SnNiLa2O6 (space group P2_1/c) (FM) was studied in PBE, where its average volume per atom equals 13.3 A^3/atom. Within PBE0@PBE, InB2N3 (space group Cmc21) is found to have a computed band gap of 2.75 eV. WSTe (space group R3m) was studied in PBE+D3(BJ), where its average volume per atom equals 20.6 A^3/atom. Within PBE, cubic AlLaO3 (space group Pm-3m) is found to have a Hill-averaged shear modulus G_H of 128.5 GPa, an isotropic Young's modulus in the Voigt–Reuss–Hill (VRH) scheme of 315.1 GPa, an elastic constant C11 of 326.8 GPa, an elastic constant C12 of 124.4 GPa and an elastic constant C44 of 150.8 GPa. Within SevenNet-l3i5+D3(BJ) (machine-learned potential), Al2CO (space group F-43m) is found to have a K_0 of 151 GPa. B1 SiC was studied in PBE, where its ΔH_f equals 0.47 eV atom⁻¹. In experiments on SiC (β, cubic, F-43m), the formation enthalpy is -0.338 eV/atom (298 K). MnCoS2 (space group R-3m) (+2% uniaxial strain along [0001], other dimensions held) was studied in PBEsol, where its mean density of states in a window of roughly ±0.2 eV centred on E_F equals 0.725 states/eV per atom, its mean Fermi speed equals 3.068 10⁵ m/s, its degree of spin polarisation around E_F equals -49.47 %, its highest spin magnetic moment among all atomic sites equals 3.818 Bohr magnetons, its energy relative to the unstrained structure equals 2.413 meV atom⁻¹ and its uniaxial stress (tension positive) equals 3.036 GPa. Within PBE, beta-brass (CuZn) (space group Pm-3m) (at 2.5 GPa) is found to have a computed band gap of 0.00 eV. Measurements on CuZn (Pm-3m) at ambient pressure find a band gap of 0 eV (metallic, no gap). C40 NbSi2 (space group P6222) was studied in PET-MAD-S 1.6 (machine-learned potential), where its elastic constant C44 equals 146.0 GPa, its VRH Poisson's ratio equals 0.153, its longitudinal wave speed c_L in a polycrystal equals 7.920 km/s, its v_t (polycrystal) equals 5.069 km/s and its Debye temperature derived from elastic moduli equals 680.3 K. In experiments on NbSi2 (P6222), the C44 is 145.3 GPa (single crystal, resonant ultrasound spectroscopy), the Poisson's ratio is 0.18 (single crystal, isotropic average of resonant ultrasound elastic constants) and the Debye temperature is 688 K (single crystal, from elastic constants by resonant ultrasound spectroscopy). W2TaCN2 (space group P-6m2) was studied in rSCAN (remark: doubtful: it includes the strain energy of another functional's geometry), where its ΔH_f equals -0.66 eV atom⁻¹. TaNbCN (space group P3m1) was studied in PBEsol, where its average volume per atom equals 13.3 A^3/atom. Within PBE, HfZrCN (space group R3m) (-2.4% biaxial strain in the (0001) plane) is found to have a mean density of states in a window of roughly ±0.2 eV centred on E_F of 0.245 states/eV per atom and a mean Fermi speed of 8.468 10⁵ m/s. HgZnS2 (space group P63mc) was studied in vdW-DF2, where its minimum optical phonon frequency ω_min at the Γ point (imaginary modes negative) equals 24.09 cm^-1. Within MACE-MPA-0 (machine-learned potential), Ni2SnBi (space group P-6m2) (remark: without LO-TO splitting) is found to have a highest-frequency Γ mode without LO–TO splitting of 207 cm^-1. Within LDA (VWN), RuFeCr2N (space group P4/mmm) is found to have a mean density of states in a window of roughly ±0.2 eV centred on E_F of 1.189 states/eV per atom. NaLi3H4 (space group Pmmm) was studied in PBE, where its m_e* equals 0.38 m_0.